Calculated properties

antifluorite Mg2C (1 1 1) surface
functional: r²SCAN+rVV10
E_vac − E_VBM: 3.1 eV

GaAs (dopant: Be, doping density: 10^19/cm³, growth: 875 °C at anion share 0.45)
functional: VASP (PBEsol with hybrid band edges)
log₁₀ of the free-hole density n_h in cm⁻³: 19.00
log10 of the compensating charge concentration in cm⁻³: 15.28
thermodynamic supersaturation: -0.490 eV

PbSiO4 (space group I41/amd)
functional: r²SCAN+rVV10
formation energy: -1.9 eV atom⁻¹

Sc2S3 (space group R-3c)
functional: DFT (r2SCAN)
theoretical density: 2.92 g/cc
formation energy ΔE_cp relative to the most competing phases: 37 meV per atom
cohesion energy: 5.54 eV atom⁻¹
lab value: Sc2S3 (Fddd): density = 2.89 g/cm³ (pycnometer), cohesive energy = 5.71 eV per atom (heats of formation)

AcCuSi (space group P63/mmc)
functional: DFT (r2SCAN)
magnetic moment per atom: 0.0 μB per atom

BaAuBi (space group F-43m)
functional: DFT (r2SCAN)
volume: 34 Å³/atom
lab value: BaAuBi (P63/mmc): volume = 31.84 Å³/atom (diffraction)

RbKBi2O6 (space group R3), gap: HSE06, wavelength: 589, thickness: 500
functional: r²SCAN with independent particles and HSE06's gap, at long wavelengths
zero-frequency IPA refractive index n(0): 1.95
static birefringence Δn (IPA): 0.069

YNpMg2Ni8 (space group R3m)
functional: DFT-PBEsol
Hubbard-I promotion energy of an f electron into empty conduction states: 4.2 eV